Simulation summary

[r2SCAN] La2Zn3GaGe4 [P-4m2]: average volume per atom = 20.3 Å^3/atom
[r²SCAN+rVV10] CdNaRbTe2 [I-4m2, #119]: average volume per atom = 34.1 Å^3/atom
[r2SCAN] ScTiFe4 [F-43m]: average volume per atom = 14.0 Å^3/atom
[r2SCAN] AgCoLa [Pmma, #51]: average volume per atom = 22.8 Å^3/atom
[r²SCAN+rVV10] barium triselenide (BaSe3) [Cmcm, #63]: average volume per atom = 33.1 Å^3/atom [observed: BaSe3 (P-421m): volume = 28.15 Å³/atom (diffraction)]
[r2SCAN] Ru4V3Ti [Pmmm, #47]: average volume per atom = 13.7 Å^3/atom
[r2SCAN] TiAg3F8 [C222, #21]: average volume per atom = 17.2 Å^3/atom
[r2SCAN] IrNiLa3 [C2/m, #12]: average volume per atom = 29.3 Å^3/atom
[r2SCAN] Pr2Tl [Pmmn]: average volume per atom = 31.9 Å^3/atom
[r2SCAN] Hf3Cd3AgF20 [P63/m, #176]: average volume per atom = 14.9 Å^3/atom [observed: volume = 14.67 Å³/atom (diffraction)]
[r2SCAN] Sc6Ga5Sb [Cmmm]: average volume per atom = 19.4 Å^3/atom
[r2SCAN] La2RhGa10 [I4/mmm]: average volume per atom = 19.4 Å^3/atom
[r2SCAN] BaRh2Al5 [Immm]: average volume per atom = 19.9 Å^3/atom
[r²SCAN+rVV10] Tl3Ce2NpS6 [C2/m]: average volume per atom = 27.8 Å^3/atom
[r2SCAN] Lu2SrK7B15O30 [R32, #155]: average volume per atom = 13.7 Å^3/atom [observed: volume = 13.61 Å³/atom (296 K, diffraction)]
[r2SCAN] SrMgAg4Zn2 [R-3m]: average volume per atom = 20.4 Å^3/atom
[r2SCAN] AuPt2PdSc4 [R-3m, #166]: average volume per atom = 18.2 Å^3/atom
[r2SCAN] Sn5Zn3Sr2 [Ibam, #72]: average volume per atom = 26.1 Å^3/atom
[r2SCAN] MgBa3Te2O9 [P-3m1, #164]: average volume per atom = 14.3 Å^3/atom
[r2SCAN] In6NiSr [P4/mmm, #123]: average volume per atom = 24.9 Å^3/atom
[r2SCAN] Pt4Sc3Y [P4/mmm, #123]: average volume per atom = 18.6 Å^3/atom
[r²SCAN+U+rVV10] CoLiBr3 [Ama2, #40]: average volume per atom = 27.5 Å^3/atom
[r2SCAN] AgAu14Bi [P4/mmm]: average volume per atom = 18.2 Å^3/atom
[r2SCAN] Au2Pd2Ba3Ge4 [Immm, #71]: average volume per atom = 24.8 Å^3/atom